With rSCAN, we obtain for rhombohedral CdPbSe₂ (R3m, #160) a theoretical electronic band gap of 1.1 eV.
With DFT-PBE, we obtain for orthorhombic Pb₂Pd₃Pt₅Ge₂ (Pmm2, #25) (at 4.5 GPa) a ρ of 14.84 g/cm³, a mean distance to the closest neighbouring atom of 2.584 angstrom and a mean radius of the first coordination shell around the platinum site of 2.892 angstrom.
Calculations on monoclinic Mo₂W₂Se₇Te (Pm, #6) (-1.5% biaxial strain in the (100) plane) with rev-vdW-DF2 (remark: doubtful) yield an electron effective mass m* of 0.53 m0.
Calculations on orthorhombic Pb₅Mn₆Y₃ (Immm, #71) with DFT-PBE yield an average volume per atom of 21 Å³ per atom.
When InP (F-43m) is measured, the band gap is 1.35 eV (sphalerite, at Γ). With DFT (LDA), we obtain for InP a theoretical direct gap Eg,dir of 0.593 eV.
In the lab, Al0.25Ga0.25In0.5P (alloy, F-43m) shows a band gap of 2.25 eV (disordered alloy, at direct-indirect crossover composition). With DFT-PBEsol, we obtain for tetragonal AlGaIn₂P₄ (P4̄m2, #115) a theoretical electronic band gap of 1.3 eV.
Calculations on FePtPdNi (Pmmm) (+1.5% biaxial strain in the (010) plane, other dimensions held) with LAK yield a total magnetic moment per atom of 1.3 Bohr magnetons per atom.
In experiments on PbS0.5Se0.5 (alloy, Fm-3m), the band gap is 0.33 eV (300 K). Calculations on rhombohedral Pb₂SSe (R3̄m, #166) with RPBE yield a theoretical direct gap Eg,dir of 0.432 eV.
With DFT-PBEsol, we obtain for MgInAlO4 (R3m) (at 6 GPa) an average volume per atom of 11 Å³ per atom.
Calculations on Ba2HgFeS4 (P4/mmm) with SevenNet-l3i5 (machine-learned potential) yield a lowest Γ-point phonon frequency excluding acoustic modes (imaginary reported as negative) of -43.42 1/cm.
Calculations on CuZr (Cmcm) (+2% uniaxial strain along [001]) with DFT-PBE yield a theoretical electronic band gap of 0.0 eV.
With PET-OMAD-S+D3(BJ) (machine-learned potential), we obtain for orthorhombic ZnCd₂MgSe₄ (Amm2, #38) an E_f of -0.7 eV per atom.
Calculations on HfVN2 (Pmmm) with SevenNet-0 (machine-learned potential) yield an incompressibility of 287 GPa.
Calculations on Sr2ScBiO6 (P4/mmm) with DFT-PBE yield an average volume per atom of 15 Å³ per atom.
With MACE-MPA-0 (machine-learned potential), we obtain for orthorhombic MoTi (Cmmm, #65) a polycrystalline shear modulus in the Voigt-Reuss-Hill approximation of 53.52 GPa, an E_Hill of 146.1 GPa, a Poisson's ratio (Voigt–Reuss–Hill average) of 0.365, a longitudinal sound velocity vl (polycrystalline) of 5.805 km s⁻¹, a polycrystalline transverse sound velocity of 2.677 km s⁻¹ and a θD from elastic constants of 356.4 K.
With PET-OMat-S (machine-learned potential), we obtain for rhombohedral As₂RuFeO₆ (R3m, #160) a lowest Γ-point phonon frequency excluding acoustic modes (imaginary reported as negative) of -27.65 1/cm.